Computed values

* ScBiO4 (space group Cmmm, No. 65), +1% biaxial strain in the (010) plane: DFT (PBEsol) (remark: doubtful: two programs disagree under PBEsol) k at 589 nm 0.522, n(193 nm) 1.969, k at 193 nm 1.510
* C4H12Br4FeP (space group F-43m, No. 216), +2% biaxial strain in the (001) plane: r2SCAN+D3(BJ) net spin moment 0.2 Bohr magnetons per atom
* UAu2 (space group Cmmm, No. 65): r2SCAN meta-GGA atomic volume 21 Å3/atom; vs observed: UAu2 (P-3m1): volume 20.30 Å³/atom (diffraction)
* ZrNi3Ge2Si2 (space group Pm, No. 6): HSE06 hybrid DFT Debye temperature from elastic wave velocities 383.1 K
* BaSrCa2Se8 (space group P422, No. 89), on the lattice of BaSrCa2Te8: HLE17 directional harmonic mean hole mass ⟨1/m_h*⟩⁻¹ 0.703 m_0
* SnGeSi4N8 (space group I-4, No. 82): HSE06 hybrid DFT calculated direct band gap 4.465 eV, Hill shear modulus 125.2 GPa, Young's modulus (Voigt–Reuss–Hill average) 320.0 GPa, elastic stiffness constant C11 360.8 GPa, elastic stiffness constant C12 186.5 GPa, elastic stiffness constant C13 191.9 GPa
* LaAu4Ga3 (space group P4/mmm): HSE06 hybrid DFT atomic volume 20 Å3/atom
* NiB4 (space group R-3m, No. 166), -0.8% biaxial strain in the (0001) plane: HSE06 hybrid DFT electronic density of states near the Fermi level (within about 0.2 eV) 0.098 states/eV per atom, strain energy E_s 1.282 meV atom⁻¹, average in-plane stress (tensile positive) -3.439 GPa
* C11b Cr2Al (space group I4/mmm), +1.5% uniaxial strain along [001], other dimensions held: r2SCAN meta-GGA electronic density of states near the Fermi level (within about 0.2 eV) 0.780 states/eV per atom, mean carrier speed at the Fermi energy 3.049 10⁵ m/s, strain energy E_s 2.557 meV atom⁻¹, uniaxial stress (tension positive) 4.377 GPa
* C10H8N2S2 (space group P21/c, No. 14), at 1.5 GPa: r2SCAN+rVV10 atomic volume 10 Å3/atom; vs observed: C10H8N2S2 (P21/c) at ambient pressure: volume 10.94 Å³/atom (153 K, diffraction)
* ordered BaSn0.75Ge2.25 (space group Cm, No. 8): r2SCAN meta-GGA calculated energy gap 0.0 eV
* In2Al4As5Sb (space group P3m1, No. 156): r2SCAN meta-GGA average electron effective mass 0.08 m_0